DFT results

NbW3C2N2 (Pmm2, orthorhombic) / MS2 / average DOS within approximately ±0.2 eV of the Fermi level: 0.229 states/eV per atom
MnHgPI (P3m1, trigonal) / r2SCAN meta-GGA / theoretical band gap: 0.00 eV
Ta2CGe (R-3m, rhombohedral) / GGA-PBEsol / average DOS within approximately ±0.2 eV of the Fermi level: 0.571 states/eV per atom / ⟨v_F⟩: 5.733 10⁵ m/s
Cd4SSeTe2 (Pm, monoclinic), at 2 GPa / GGA-PBEsol / distance from sulfur to the furthest atom in its first coordination sphere: 2.561 Å / volume change: -3.828 %
Sn3GeO8 (Pmmm, orthorhombic) / GGA-PBEsol / mean atomic volume: 11.9 Å³/atom
KBiTi2O6 (I-42m) / MACE-MPA-0 (machine-learned potential) / mean atomic volume: 12.0 Å³/atom
lithium niobite (LiNbO2), +0.5% isotropic strain within the (11-20) plane / GGA-PBE / theoretical band gap: 1.63 eV
In10GaSn (C2, monoclinic) / PET-OMAD-S (machine-learned potential) / formation energy from the elements: 0.03 eV/atom
Al3Cu (I4/mmm, tetragonal) / GGA-PBEsol / density ρ: 4.062 g/cm³ / mean nearest-neighbour (NN) spacing: 2.750 Å / a-axis lattice constant: 3.889 Å / unit-cell parameter c: 7.812 Å / mean bond length between the Cu site and its 12 nearest neighbours: 2.754 Å
GeSi5 (C2/m, monoclinic), +2.4% isotropic strain within the (100) plane / Tersoff (force field) / mean atomic volume: 21.1 Å³/atom
tetragonal BaO2 (I4/mmm, tetragonal), +1.6% isotropic strain within the (100) plane / GGA-PBEsol / lowest zone-center optical phonon frequency (negative if imaginary): 147.3 cm-1 / mean electronic dielectric constant ε_∞: 3.633 / long-wavelength index of refraction (isotropic average): 1.906; vs experiment: unstrained BaO2 (I4/mmm): refractive index 1.775 (at 589 nm, middle principal value)
SrSn2 (P4332, cubic) / r2SCAN meta-GGA / average DOS within approximately ±0.4 eV of the Fermi level: 0.182 states/eV per atom
beta-LaSc3B4O12 (R32) / GGA-PBEsol / mean atomic volume: 11.1 Å³/atom; vs experiment: LaSc3B4O12 (Cc): volume 11.10 Å³/atom (diffraction)
Li2NbBiO6 (R-3, rhombohedral), +0.75% uniaxial deformation along [0001] / GGA-PBEsol / electron band mass: 0.71 mₑ
Mg4SSe2Te (P3m1, trigonal) / GGA-PBEsol / formation energy from the elements: -1.14 eV/atom
Hf9Ni5Ge8 (Immm, orthorhombic) / GGA-PBE / largest atomic spin magnetic moment: 0.000 Bohr magnetons
NbMo (Cmmm, orthorhombic) / GGA-PBE (remark: without LO-TO splitting) / highest-frequency Γ mode without LO–TO splitting: 241 cm-1
SrCdF4 (R-3m, rhombohedral), at 4 GPa / GGA-PBEsol / a-axis lattice constant: 3.902 Å / unit-cell parameter c: 19.01 Å / density ρ: 5.487 g/cm³ / mean nearest-neighbour (NN) spacing: 2.334 Å / min. Sr–1NN distance: 2.418 Å / distance from strontium to the furthest atom in its first coordination sphere: 2.464 Å
CrCl3 (R-3, rhombohedral), in the CrBr3 lattice / rVV10 / largest atomic spin magnetic moment: 2.701 Bohr magnetons; vs experiment: unstrained CrCl3 (P3112): ordered moment 2.82 μB (for Cr, 4.2 K)
Al (Fm-3m), started as fcc / GGA-PBE / mean atomic volume: 16.5 Å³/atom; vs experiment: volume 16.41 Å³/atom (diffraction)
Li4BaMgSi2 (Pmm2, orthorhombic), -2.4% isotropic strain within the (100) plane / GGA-PBEsol / ΔE vs. the undeformed cell: 5.637 meV/atom / average of the two in-plane principal stresses (tension taken as positive): -1.797 GPa
LaPb2TaO6 (R-3), R-3 order with 64% unlike pairs / GGA-PBE / theoretical band gap: 2.21 eV
NbTi3O8 (P2/m), +1% biaxial strain in the (010) plane, other dimensions held / GGA-PBEsol (remark: doubtful) / average DOS within approximately ±0.4 eV of the Fermi level: 0.326 states/eV per atom
WReS2Se2, 2D sheet / revPBE (remark: doubtful) / conduction band minimum below the vacuum level: 3.63 eV